| compound | space group | system | theory | remark | result | measured |
|---|---|---|---|---|---|---|
| hexagonal SrO | P63/mmc | - | RPA@r2SCAN | - | enthalpy of formation -2.94 eV atom⁻¹ | SrO (NaCl type, Fm-3m): formation enthalpy -592 kJ/mol (298 K) |
| trigonal Dy2O2Se | P-3m1 | - | r²SCAN | - | net magnetic moment μ 2.00 Bohr magnetons per atom | - |
| AlScGe2O7 | C2 | - | MACE-MPA-0+D3(BJ) (machine-learned potential) | without LO-TO splitting | highest phonon wavenumber at q = 0 (without LO–TO splitting) 888 cm^-1 | - |
| tetragonal Al2Te3 | I41md | - | HSE06 | - | B0 20 GPa | - |
| tetragonal NaGaS2 | I-42d | cell parameters taken from AgGaS2 | TASK | - | electron effective mass 0.75 mₑ | - |
| trigonal Mg2Ga2Te2Se3 | P-3m1 | - | r2SCAN+D3(BJ) | - | B0 39 GPa | - |
| rhombohedral SbNi2GaO6 | R3 | - | r²SCAN | - | volume 10.3 A^3/atom | - |
| monoclinic Cu2Co2TeO6 | C2/m | - | r²SCAN | - | density of states within about 0.4 eV of the Fermi energy 0.385 states/eV per atom; spin polarization P close to the Fermi level -80.97 %; largest on-site spin moment 2.515 μ_B | - |
| scheelite-type CaMoO4 | - | (100) biaxial strain, ε = +1.6% | LAK | - | volume 13.3 A^3/atom | unstrained CaMoO4 (I41/a): volume 12.98 Å³/atom (diffraction) |
| Ge2SeTe | - | freestanding sheet, +1.5% in-plane biaxial strain | PBEsol | - | mean NN distance 2.596 angstrom; thickness between the outermost atoms 2.805 angstrom; d_min(Se–first shell) 2.492 angstrom; first-shell Se bond distance (max.) 2.688 angstrom | - |
| Zr2Mn3Ga | P63/mmc | - | PBE | - | volume 14.9 A^3/atom | - |
| CsNa2As | R-3m | - | PBEsol+D3 | - | volume 31.6 A^3/atom | - |
| tetragonal Ba2PtO2F2 | I4/mmm | (110) biaxial strain, ε = -3.6% | PBEsol | - | volume 16.2 A^3/atom | - |
| triclinic C7H5Br2NO2 | P-1 | pressure: 1.5 GPa | HSE06+D3 | - | computed Eg^dir 3.801 eV | - |
| rhombohedral Ba3Sc4O9 | R-3 | - | r²SCAN | doubtful: it includes the strain energy of another functional's geometry | enthalpy of formation -3.56 eV atom⁻¹ | - |
| orthorhombic FrTlMnF5 | Pmmm | - | r²SCAN | - | net magnetic moment μ 0.00 Bohr magnetons per atom | - |